Compound	Space group	Case	Theory	Result	experiment
GeSi3	P3m1	+2% biaxial strain in the (10-10) plane	GFN1-xTB (tight binding)	E_strain 8.756 meV/atom; half-trace of the in-plane stress tensor (compression negative) 3.006 GPa	-
HfTiSi2	Pmmm	-	MACE-MPA-0 (machine-learned potential)	volume 16.0 Å3/atom	-
MgSnGe2O7	C2	in the CdSnGe2O7 lattice	PBEsol	computed min. direct gap 2.228 eV	-
KNa2Cl3	Immm	-	PBE	volume 26.3 Å3/atom	-
BaSrNCl	R3m	-	WC	computed energy gap 1.45 eV	-
Mg2MoN2F	P-6m2	-	PBEsol	volume 11.3 Å3/atom	-
CuPt	P4/mmm	shear strain of +1.5% between the [100] and [001] directions	SevenNet-l3i5 (machine-learned potential)	E_strain 1.007 meV/atom; σ_shear 1.558 GPa	-
ZrTa2Mo3C6	P2/m	+1.6% biaxial strain parallel to (001)	PBEsol	a-axis lattice constant 5.509 Å; lattice parameter b 3.171 Å; lattice parameter c 7.583 Å; D_calc 10.19 g/cm3; average distance from each atom to its closest neighbor 2.188 Å; minimum first-shell coordination distance d_min of C 2.169 Å	-
BaSrRu2O6	Imm2	+1% biaxial strain parallel to (001)	PBE	N(E) within ~0.2 eV of E_F 0.383 states/eV per atom; spin polarisation in the vicinity of the Fermi level -43.99 %; largest local magnetic moment (spin contribution) 1.336 μB; E_strain 1.960 meV/atom; half-trace of the in-plane stress tensor (compression negative) 2.654 GPa	-
HfIr2NiSi4	Pm	-	WC	computed energy gap 0.00 eV	-
rhombohedral LaFeO3	R-3c	-4.5% biaxial strain parallel to (0001)	PBEsol	net magnetic moment μ 0.00 μB/atom	unstrained LaFeO3 (orthorhombic perovskite, Pnma): saturation moment per atom 0.0088 μB (single crystal, in a saturating field, weak ferromagnetic moment of canted antiferromagnet)
MgZnS2	R3m	-	LDA	volume 20.1 Å3/atom	-
4H-SiC	P63mc	+1% biaxial strain in the (10-10) plane	GFN1-xTB (tight binding)	E_strain 3.158 meV/atom; half-trace of the in-plane stress tensor (compression negative) 4.426 GPa	-
cubic perovskite PbTiO3	-	-	PBE	volume 12.5 Å3/atom	PbTiO3 (P4mm): volume 12.63 Å³/atom (diffraction)
SmMn2C2	Fddd	-	PBE	a-axis lattice constant 6.171 Å; lattice parameter b 8.465 Å; lattice parameter c 9.080 Å	-
NaBaFeO3	Cmce	-	PBE+U	net magnetic moment μ 0.00 μB/atom	-